Calculated properties

Ag$_{2}$HgSiO$_{4}$ [Pc, #7], uniaxially strained by +1.6% along [010], zero transverse strain by SevenNet-l3i5 (machine-learned potential) => strain energy 1.344 meV atom⁻¹, tension-positive uniaxial stress 1.787 GPa
SrMn2B2O7 [R32] by PBE+U => E$_{form}$ -2.51 eV/atom
HfTiMo$_{2}$S$_{8}$ [C2/m, #12] by DFT (PBE) => E$_{form}$ -0.94 eV/atom
HfNiSi$_{2}$ [Pmn2$_{1}$, #31], biaxially strained by +1.5% in the (001) plane by DFT (LDA) => mean density of states in a window of roughly ±0.2 eV centred on E$_{F}$ 0.296 states/eV per atom
ordered Ga$_{0.75}$Al$_{0.25}$N [P$\bar{4}$3m, #215], ε_[111] = +1%, uniaxial by DFT (PBEsol) => V/N 11.2 Å3/atom
La$_{2}$CoO$_{4}$ [I4/mmm, #139], biaxially strained by +2% in the (001) plane by DFT (PBEsol) => strain perpendicular to the (001) plane -1.615 %
ScAlO$_{3}$ [R3c, #161], biaxially strained by +1.6% in the (0001) plane by PET-MAD-S 1.6 (machine-learned potential) => strain energy 7.529 meV atom⁻¹, average in-plane stress (tensile positive) 7.613 GPa
HfZr$_{2}$GeO$_{8}$ [Amm2, #38] by TPSS => theoretical E$_{g}$^dir 2.824 eV
alpha-Cs$_{3}$Sb$_{2}$Cl$_{9}$ [P321, #150], biaxially strained by -2.25% in the (11$\bar{2}$0) plane by DFT (PBE) => hole effective mass (harmonic mean over directions) 0.908 m_0, strain energy 2.301 meV atom⁻¹, average in-plane stress (tensile positive) -0.396 GPa
LiAlIr$_{4}$O$_{8}$ [F$\bar{4}$3m, #216] by DFT (LDA) (remark: doubtful: it includes the strain energy of another functional's geometry) => E$_{form}$ -1.23 eV/atom
Rh$_{2}$As [Fm$\bar{3}$m, #225] by optB86b-vdW => elastic constant C$_{44}$ 53.10 GPa, Poisson's ratio (Hill) 0.339, polycrystalline longitudinal sound velocity 5.499 km/s, polycrystalline transverse sound velocity 2.717 km/s, elastic-constant Debye temperature T$_{D}$ 364.2 K
LaAl$_{2}$Ge$_{2}$ [P$\bar{3}$m1, #164] by DFT (PBEsol) => V/N 22.0 Å3/atom [measured: volume = 22.43 Å³/atom (diffraction)]
ZnSn$_{5}$O$_{6}$, free-standing 2D crystal by PBE0@PBE => theoretical E$_{g}$^dir 4.216 eV
Cd$_{2}$LaSbO$_{6}$ [R$\bar{3}$, #148] by WC (remark: doubtful: it includes the strain energy of another functional's geometry) => E$_{form}$ -1.84 eV/atom
cinnabar-type HgO by MACE-MPA-0+D3(BJ) (machine-learned potential) => total energy with respect to the Pnma structure -1.47 meV atom⁻¹
anti-rutile Ti$_{2}$N by revPBE+SOC => theoretical band gap 0.00 eV
SrFeCO$_{2}$ [P4/mmm, #123], biaxially strained by +2.4% in the (100) plane by DFT (PBEsol) => magnetic moment per atom 0.35 Bohr magnetons per atom
BaPd$_{2}$As$_{2}$ [C2/m, #12], same cell size and shape as BaNi$_{2}$As$_{2}$ by RPBE => mean density of states in a window of roughly ±0.2 eV centred on E$_{F}$ 0.757 states/eV per atom
Hf2Cd [I4/mmm], on the lattice of Ti2Cd by DFT (PBE) => resistivity–mean free path product in the basal plane 10.29 10⁻¹⁶ Ω m², ρ × λ parallel to the c axis 16.77 10⁻¹⁶ Ω m²
KNaMnF$_{6}$ [P321, #150] by PBE+U => V/N 16.5 Å3/atom
SrSc2PbO6 [P4/mmm], at 2 GPa by DFT (LDA) => mean density of states in a window of roughly ±0.2 eV centred on E$_{F}$ 0.971 states/eV per atom
Au3CuSn4 [P-3m1] by DFT (r2SCAN) => lowest optical-branch frequency at the BZ center (negative for an imaginary mode) 40.00 cm^-1
ZnSn$_{3}$O$_{4}$, free-standing 2D crystal, same cell size and shape as CdSn$_{3}$O$_{4}$ by DFT (r2SCAN) (remark: doubtful) => EA 2.61 eV
CsSnClI2 [Pmmm], +1% biaxial strain in the (001) plane by SevenNet-0 (machine-learned potential) => V/N 44.8 Å3/atom
BaSrHf2O6 [Pmm2] by WC (remark: doubtful: it includes the strain energy of another functional's geometry) => E$_{form}$ -3.41 eV/atom
cubic perovskite SrCrO$_{3}$ by DFT (PBEsol) (remark: doubtful) => mean density of states in a window of roughly ±0.4 eV centred on E$_{F}$ 0.518 states/eV per atom
RuIr [C2/m, #12] by DFT (PBEsol) => V/N 13.7 Å3/atom
FeNiB [Ima2], +2.4% biaxial strain in the (001) plane by PET-OMat-S (machine-learned potential) => strain energy 10.24 meV atom⁻¹, average in-plane stress (tensile positive) 7.653 GPa
In$_{2}$AlGaO$_{6}$ [Cm, #8] by MACE-MPA-0 (machine-learned potential) => E$_{form}$ -2.15 eV/atom
Sc$_{2}$InN$_{3}$ [P$\bar{3}$m1, #164], biaxially strained by +2.4% in the (0001) plane, cell otherwise fixed by DFT (PBE) => strain energy 18.64 meV atom⁻¹, average in-plane stress (tensile positive) 10.38 GPa
ordered RbCl$_{0.5}$Br$_{0.5}$ [P4/mmm, #123] by DFT (PBE) => theoretical E$_{g}$^dir 4.185 eV
Ga6AlSb7 [Imm2], +1% biaxial strain in the (001) plane by DFT (PBEsol) => V/N 29.0 Å3/atom